Computed values

- Sb (Pm-3m), at 2 GPa: PBE+D3(BJ) average vF 16.37 10⁵ m/s
- delta-zirconium(II) hydride (Fm-3m, #225): LDA average vF 2.646 10⁵ m/s
- tricobalt boride (P-3m1, #164): GGA-PBE average vF 2.935 10⁵ m/s, degree of spin polarisation around EF -50.72 %, maximum site-projected spin moment 1.674 Bohr magnetons, Drude ħω_p (rms average over x, y and z) 5.602 eV, Drude ħω_p (ab-plane component) 5.720 eV, c-axis Drude plasma frequency 5.359 eV [experiment: Co3B (Pnma): ordered moment = 1.116 μB (for Co, saturation magnetization)]
- alpha-zirconium (P6_3/mmc, #194): MS2 (remark: doubtful) average vF 3.215 10⁵ m/s
- lutecium (P6_3/mmc, #194), at 6 GPa: RPBE (remark: doubtful) average vF 3.061 10⁵ m/s
- ordered W0.5Mo0.5N (P3m1, #156), -2% biaxial strain in the (10-10) plane: r²SCAN (remark: doubtful) average vF 3.435 10⁵ m/s
- hcp Zn (P63/mmc), at 5 GPa: GGA-PBEsol (remark: doubtful) average vF 14.52 10⁵ m/s
- SnPtBa (P-6m2, #187): TPSS (remark: doubtful) average vF 4.357 10⁵ m/s
- Sn3Na (Pm-3m, #221), on the lattice of NaPb3: GGA-PBEsol (remark: doubtful) average vF 6.448 10⁵ m/s
- InSbNAs (P3m1, #156), on the lattice of InGaNAs: LDA (remark: doubtful) average vF 6.065 10⁵ m/s
- L12 Ni3Fe, +1.5% uniaxial strain along [001], other dimensions held: GGA-PBEsol (remark: doubtful) average vF 3.244 10⁵ m/s
- L12 PtCu3: rev-vdW-DF2 (remark: doubtful) average vF 5.412 10⁵ m/s